DFT results

SCAN gives monoclinic C1 N1 Ta1 W1 (Cm) an electronic density of states near the Fermi level (within about 0.2 eV) of 0.086 states/eV per atom.
LDA predicts that tetragonal As1 I1 Li4 (I4/mmm) has an electronic density of states near the Fermi level (within about 0.2 eV) of 0.103 states/eV per atom.
MACE-MPA-0 (machine-learned potential) predicts that rhombohedral Cu1 Ir3 Ta1 W1 (R3m) has a min. optical phonon freq. at Γ (imag. as negative) of -80.02 1/cm.
PBE+D3 predicts that NaLaS2 (I41/amd) (started as Fdd2) (remark: doubtful: it includes the strain energy of another functional's geometry) has a formation energy of -2.00 eV/atom.
PBE0@PBE predicts that chalcopyrite AgAlSe2 (I-42d) (-3% biaxial strain in the (100) plane) has a calculated VBM–CBM gap of 2.84 eV. In the lab, unstrained AgAlSe2 (I-42d) shows a band gap of 2.55 eV.
r²SCAN gives Zn6S5Se (P3m1) (remark: doubtful: it includes the strain energy of another functional's geometry) a formation energy of -0.97 eV/atom.
MACE-MPA-0 (machine-learned potential) gives rhombohedral silver aluminate (AgAlO$_2$) (R-3m) (remark: without LO-TO splitting) a maximum zone-center phonon frequency (no LO-TO splitting) of 592 1/cm. Measurements on it find a highest zone-centre phonon of 711 cm⁻¹ (3-layer polytype, powder, Raman).
PBEsol gives monoclinic niobium dioxide (NbO$_2$) (C2/m) (-1.2% (100) biaxial strain) a calculated VBM–CBM gap of 0.00 eV. As measured, unstrained NbO2 (I41/a) has a band gap of 0.88 eV.
PBEsol gives AuAg7InSn (Pm) a V/N of 18.2 Å^3/atom.
PBE gives cubic C1 Ge3 Ta4 (P-43m) (remark: doubtful: it includes the strain energy of another functional's geometry) a formation energy of 0.70 eV/atom.
r²SCAN predicts that rhombohedral Cu5 F8 Ni1 (R-3m) has a maximum spin magnetic moment on a single atom of 1.730 μB.
PBE+D3(BJ) gives trigonal Mo1 S3 Se1 Ta1 (P3m1) ((0001) in-plane biaxial strain of +2%, no out-of-plane cell relaxation) a calculated VBM–CBM gap of 0.00 eV.
PBE gives LiBiO3 (R-3c) a density of 7.068 g/cm3, a mean nearest-neighbour (NN) spacing of 1.966 Å, an a-axis lattice constant of 5.452 Å, a length of lattice vector c of 14.45 Å and a mean Bi-site bond distance (CN = 6) of 2.138 Å.
rigid-ion Morse (force field) predicts that NiO (Fm-3m) has a V/N of 9.2 Å^3/atom. When NiO (Fm-3m) is measured, the volume is 9.08 Å³/atom (diffraction).
PBE predicts that double perovskite BiNaCs2I6 (-1.5% biaxial strain in the (111) plane) (remark: doubtful) has an orientationally averaged effective hole mass (harmonic average) of 1.029 m_e.
PET-OMAD-S (machine-learned potential) gives tetragonal indium vanadate (InVO$_4$) (I4$_1$/amd) a V/N of 12.2 Å^3/atom. Experiment gives InVO4 (Cmcm) a volume of 13.53 Å³/atom (diffraction).
PBE predicts that tetragonal Ca1 Cl1 Ni1 P1 (I-4m2) has an electronic density of states near the Fermi level (within about 0.2 eV) of 0.641 states/eV per atom.
r²SCAN+rVV10 predicts that hexagonal Mo3 N5 W2 (P-6m2) (uniaxially strained by +2.4% along [0001], zero transverse strain) (remark: doubtful) has a D(E$_F$) of 0.622 states/eV per atom.
MACE-MPA-0+D3(BJ) (machine-learned potential) gives lithium formate monohydrate (LiCH$_3$O$_3$) (remark: without LO-TO splitting) a maximum zone-center phonon frequency (no LO-TO splitting) of 3414 1/cm.
WC gives NbTi3Si4 (Pm) an electronic density of states near the Fermi level (within about 0.2 eV) of 0.483 states/eV per atom.
PBEsol+D3(BJ) predicts that trigonal Ga2 In2 S1 Se3 (P3m1) has a m$_e$* of 0.09 m_e.
PBE+D3(BJ) predicts that a sheet of GaTe has a min. optical phonon freq. at Γ (imag. as negative) of 42.55 1/cm.
PBEsol predicts that rhombohedral La1 Rb1 S2 (R-3m) (+1.2% (10-10) biaxial strain) has a static relative permittivity of 13.0.
LDA predicts that rhombohedral Ga1 Li2 Sb1 Zn2 (R3m) has an a-axis lattice constant of 4.348 Å, a length of lattice vector c of 19.29 Å, a density of 5.301 g/cm3 and a mean nearest-neighbour (NN) spacing of 2.624 Å.
PET-OMAD-S (machine-learned potential) predicts that ZnSiN2 (P3m1) (remark: without LO-TO splitting) has a maximum zone-center phonon frequency (no LO-TO splitting) of 1003 1/cm.
vdW-DF-C09 gives orthorhombic C2 V1 W1 (Pmm2) (-1.5% (100) biaxial strain) an electronic density of states near the Fermi level (within about 0.2 eV) of 0.693 states/eV per atom, a Fermi velocity averaged over the Fermi surface of 3.196 10⁵ m/s, an E$_{strained}$ − E$_{unstrained}$ of 9.661 meV/atom and a ⟨σ$_∥$⟩ (tension positive) of -11.29 GPa.
r²SCAN gives monoclinic Cr1 Cs1 P2 Se7 (C2) a net magnetic moment μ of 0.27 μB per atom.
PBE+D3(BJ) gives trigonal Ga4 S3 Se1 (P3m1) ((0001) in-plane biaxial strain of +1.5%, no out-of-plane cell relaxation) an orientationally averaged effective hole mass (harmonic average) of 0.343 m_e, an E$_{strained}$ − E$_{unstrained}$ of 3.533 meV/atom and a ⟨σ$_∥$⟩ (tension positive) of 1.864 GPa.
TPSS predicts that WMo3S8 (P63/mmc) has an orientationally averaged effective hole mass (harmonic average) of 0.691 m_e.
r²SCAN gives monoclinic Ca1 Mn3 O12 V4 (Cm) a maximum spin magnetic moment on a single atom of 4.360 μB.
MACE-MPA-0 (machine-learned potential) gives tetragonal O2 Pb1 S1 V1 (P4/mmm) a V/N of 16.0 Å^3/atom.
PBE predicts that orthorhombic Co1 Fe3 Ni5 Pt3 (Pmm2) (+1% (001) biaxial strain) has a net magnetic moment μ of 1.24 μB per atom.